CaLa₃As₃S in P6̄m2
functional: PBEsol
average volume per atom: 32.2 Å³ per atom

ordered W₀.₅Mo₀.₅Se₂ in P6̄m2, -2% biaxial strain in the (0001) plane
functional: GFN1-xTB (tight binding)
remark: doubtful: it relaxed to a cell whose proportions differ from the given one's by over 8%
theoretical band gap E_g: 1.15 eV
measured: W0.5Mo0.5Se2 (monolayer, P63/mmc): optical gap 1.63 eV (monolayer, 12 K, photoluminescence)

Li₂SrSiO₄ in P3₁21
functional: PBEsol
average volume per atom: 11.3 Å³ per atom

SiO2 in Fddd
functional: PBEsol
min. optical phonon freq. at Γ (imag. as negative): -31.15 cm^-1
one-third of the trace of the high-frequency dielectric tensor: 2.371
mean long-wavelength refractive index: 1.540
measured: SiO2 (quartz, P3121): refractive index 1.543 (single crystal, at 755 nm); SiO2 (α-quartz, P3121): electronic permittivity 2.4

BaCaSi4 in P2/m, +2% uniaxial strain along [010]
functional: optB88-vdW
electronic DOS in a window of about ±0.2 eV centered on the Fermi energy: 0.194 states/eV per atom

VTaO4 in Cmc21, at 10 GPa
functional: PBEsol
magnetization M: 0.33 Bohr magnetons per atom

Co₇Cu₃ in P3m1, on the lattice of Co7Pd3
functional: PBE
⟨d_NN⟩: 2.526 Å
mean bond length between the Cu site and its 12 nearest neighbours: 2.630 Å

Na₂CoO₂ in C2/c
functional: r2SCAN
theoretical lowest unoccupied minus highest occupied band energy on the Brillouin-zone sampling grid (can exceed the band gap, 0 if smaller than 0.1 eV): 0.58 eV